PBEsol gives Cd2 Pb1 Sn2 Te5 (space group I4mm) (fixed PbSn₂Zn₂Te₅ cell) a DOS near EF (about ±0.2 eV) of 0.187 states/eV per atom.
HSE06 predicts that Ni1 Pt6 Ru1 (space group P4/mmm) has a net spin moment of 0.84 μB per atom.
MACE-MPA-0 (machine-learned potential) predicts that C1 Hf1 Nb1 S1 (space group P3m1) has a polycrystalline shear modulus in the Voigt-Reuss-Hill approximation of 108.0 GPa, an aggregate Young's modulus Y (VRH) of 271.3 GPa, a highest Γ-point phonon frequency of the simulation cell of 477.2 1/cm, a relative energy E_rel (reference: P6̄m2 ordering) of -18.39 meV/atom, a Poisson's ratio (Hill) of 0.256 and a vL (polycrystal) of 6.003 km/s.
r2SCAN predicts that Au4 Mn1 Te4 (space group I4̄2m) has a density of 9.051 g/cm3, a nearest-neighbor distance averaged over all atoms of 2.685 Å, an a of 6.224 Å, a c lattice constant of 12.82 Å and a mean first-shell distance ⟨R⟩ for the Au site of 2.748 Å.
BEEF-vdW predicts that Al3 Cr1 Ni2 (space group P4/mmm) ((001) plane strained biaxially by +2%) (remark: not the ground state) has a net spin moment of 0.00 μB per atom.
PET-MAD-S 1.6 (machine-learned potential) predicts that C1 Si1 Ta2 (space group P6₃/mmc) has an enthalpy of formation of -0.62 eV/atom.
rVV10 gives C₁₂H₄F₄Cl₂O₂ (space group P1̄) (pressurized to 3 GPa) (remark: without LO-TO splitting) a highest-frequency Γ mode without LO–TO splitting of 3158 1/cm.
r2SCAN predicts that MgMn4Se2Te3 (space group I-4m2) (spins ferromagnetic) has a largest atomic spin magnetic moment of 4.486 Bohr magnetons.
r²SCAN+rVV10 predicts that C1 S2 Ta1 V1 (space group P3m1) has a calculated band gap Eg of 0.00 eV.
r²SCAN+D3(BJ) predicts that Cu1 F1 Se1 (space group C2/m) has a nearest-neighbor distance averaged over all atoms of 2.021 Å, an a of 5.229 Å and a mean first-shell distance ⟨R⟩ for the Se site of 2.197 Å.
r²SCAN+SOC gives Ag1 Pd2 Zr1 (space group P6₃/mmc) an enthalpy of formation of -0.44 eV/atom.
optB88-vdW+SOC gives Np1 Pt1 (space group Cmcm) ((001) plane strained biaxially by +1%) a DOS near EF (about ±0.2 eV) of 2.762 states/eV per atom, a largest atomic spin magnetic moment of 3.232 Bohr magnetons and a maximum magnitude of the site-projected orbital moment of 3.264 Bohr magnetons.
WC gives Ag2 As1 Mn2 S6 (space group C2/c) (remark: doubtful: it includes the strain energy of another functional's geometry) an enthalpy of formation of -0.37 eV/atom.
r²SCAN+D3(BJ) predicts that S2 Se4 Te4 Zr5 (space group P3m1) has an atomic volume of 27.0 Å³/atom.
r2SCAN gives orthorhombic silver aluminum oxide (uniaxial strain ε = +1.5% along [010]) an a of 5.359 Å, a lattice parameter b of 7.073 Å, a c lattice constant of 5.388 Å, a density of 5.426 g/cm3, a nearest-neighbor distance averaged over all atoms of 1.910 Å and a minimum first-shell distance around Al of 1.756 Å. As measured, AgAlO2 (Pna21) has a = 5.431, b = 6.98, c = 5.375 Å (diffraction, on the paper's own axes).
r²SCAN+rVV10 gives C₉H₅N (space group P1̄) a directionally averaged hole effective mass (harmonic mean) of 3.085 m_0.
PET-OMAD-S (machine-learned potential) gives Sc4CSeS2 (space group P-1) an aggregate shear-wave velocity VS of 4.164 km/s and a Debye temperature ΘD from the average sound velocity of 538.7 K.
SevenNet-0 (machine-learned potential) gives Ba2 Hf1 O9 Sr1 Zr2 (space group P3̄m1) a bulk elastic modulus of 157 GPa.
LDA predicts that Al2 Cu1 Ni2 Rh1 (space group Amm2) has a DOS near EF (about ±0.2 eV) of 0.486 states/eV per atom.
rev-vdW-DF2 gives Se3 Te1 Ti1 V1 (space group Pm) an atomic volume of 22.0 Å³/atom.
MACE-MPA-0 (machine-learned potential) gives Ga6 O1 (space group R3̄m) an atomic volume of 21.2 Å³/atom.
PET-MAD-S 1.6 (machine-learned potential) gives Li6 N8 Nb1 Sr4 Ta1 (space group C2) an enthalpy of formation of -1.08 eV/atom.
rev-vdW-DF2 gives Pt1 S2 Sn1 Te2 (space group P2/m) ((001) plane strained biaxially by +2.4%) a longest Pt bond length in the first coordination shell of 2.722 Å and a relative change in the (001) interplanar spacing of -1.565 %.
HSE12s predicts that Ti2Ru7 (space group Fmmm) (+1% uniaxial strain along [001]) has an atomic volume of 14.3 Å³/atom.